optB86b-vdW predicts that Pb4FeRuTa2O12 [I4/mmm] has a calculated band-gap energy of 0.00 eV.
MACE-MPA-0 (machine-learned potential) predicts that trigonal ordered Hf0.25Zr0.75N [P-3m1] (P = 8 GPa) has a cell volume per atom of 11.7 Å^3/atom.
AM05 gives ScInSi2O7 [C2/c] (remark: doubtful: it includes the strain energy of another functional's geometry) a total-energy difference E − E(ordered C2) of 0.608 meV/atom.
PET-OMat-S (machine-learned potential) predicts that indium nitride (InN) ((10-10) in-plane biaxial strain of -4.5%) has a strain energy of 43.22 meV/atom and a mean biaxial stress (tension positive) of -9.635 GPa.
DFT-PBEsol gives hexagonal ordered Hf0.5Zr0.5 [P-6m2] (P = 4.5 GPa) a density of states N(E) averaged over approximately E_F ± 0.2 eV of 0.891 states/eV per atom and a ⟨v_F⟩ of 3.049 10⁵ m/s.
Stillinger-Weber (force field) predicts that rhombohedral ordered HgSe0.25Te0.75 [R3m] has a cell volume per atom of 32.2 Å^3/atom.
GFN1-xTB (tight binding) gives trigonal Nb2Mo2SSe7 [P3m1] ((0001) in-plane biaxial strain of +0.5%) a density of states N(E) averaged over approximately E_F ± 0.4 eV of 0.517 states/eV per atom, a strain energy of 0.443 meV/atom and a mean biaxial stress (tension positive) of 0.666 GPa.
MACE-MPA-0 (machine-learned potential) gives orthorhombic La-Sc-Mo compound La2ScMo [Pmm2] (remark: doubtful: it relaxed to a cell whose proportions differ from the given one's by over 8%; without LO-TO splitting) a highest Γ-point phonon frequency of 139 1/cm.
rigid-ion Morse (force field) gives monoclinic SnGeSi4O12 [C2] ((001) in-plane biaxial strain of -2%) a cell volume per atom of 13.8 Å^3/atom.
PBE+D3(BJ) predicts that trigonal ReSTe [P-3m1] has a C33 of 74.55 GPa, a C44 of 0.61 GPa and a ν (Hill average) of 0.365.
LAK gives orthorhombic Pd2GeAl [C222] a density of states N(E) averaged over approximately E_F ± 0.2 eV of 0.421 states/eV per atom and a ⟨v_F⟩ of 6.303 10⁵ m/s.
DFT-PBE predicts that monoclinic hafnium vanadium sulfide (HfVS4) [C2/m] (FM ordering) has a total magnetic moment per atom of 0.17 Bohr magnetons per atom.
DFT (LDA) gives trigonal CSi3 [P3m1] ((0001) in-plane biaxial strain of +1%) a calculated band-gap energy of 0.00 eV.
DFT-PBEsol predicts that Hf2NiCu [Amm2] (+0.8% biaxial strain in the (010) plane) (remark: doubtful) has a strain perpendicular to the (010) plane of -1.063 %.
DFT-PBEsol gives trigonal manganese zinc oxide (MnZnO2) [P3m1] ((10-11)-layered antiferromagnetic order) a cell volume per atom of 12.1 Å^3/atom.
GW (G0W0 from PBE) predicts that ScAl3O6 [R3] (-1.5% biaxial strain in the (0001) plane) has a calculated lowest direct band-gap energy E_dir of 8.429 eV.
PET-MAD-S 1.6 (machine-learned potential) predicts that cubic Laves phase NbCo2 ((110) in-plane biaxial strain of -1.5%) has a strain energy of 7.049 meV/atom and a mean biaxial stress (tension positive) of -6.202 GPa.
HSE06@PBE gives orthorhombic cesium lead bromide (CsPbBr3) [Amm2] (remark: doubtful: the k-mesh, or the interpolation on it, may be too coarse) a calculated band-gap energy of 2.55 eV.
In experiments on Ge (Fd-3m), the volume is 22.64 Å³/atom (298 K, diffraction). GFN1-xTB (tight binding) gives Ge [I4/mmm] a cell volume per atom of 25.5 Å^3/atom.
MACE-MPA-0 (machine-learned potential) predicts that TaW2N3 [R32] (+1% biaxial strain in the (0001) plane) has a strain energy of 5.232 meV/atom and a mean biaxial stress (tension positive) of 7.880 GPa.
DFT-PBEsol gives tetragonal MgZr2N3Cl [P4/mmm] a compression modulus of 166 GPa.
PW91 gives trigonal InAlPSb [P3m1] ((10-10) in-plane biaxial strain of +1%) a cell volume per atom of 28.8 Å^3/atom.
PET-MAD-S 1.6 (machine-learned potential) gives Sr2NbTiO6 [P4/mmm] (at 2 GPa) a cell volume per atom of 12.5 Å^3/atom.
DFT-PBEsol gives tetragonal ZrH2 a density of states N(E) averaged over approximately E_F ± 0.2 eV of 0.217 states/eV per atom, a ⟨v_F⟩ of 4.172 10⁵ m/s, a polarization-averaged intraband plasma energy of 3.619 eV, an ω_p (basal plane) of 3.555 eV, a c-axis Drude plasma frequency of 3.745 eV and a ρ_0λ averaged over transport directions of 19.54 10⁻¹⁶ Ω m².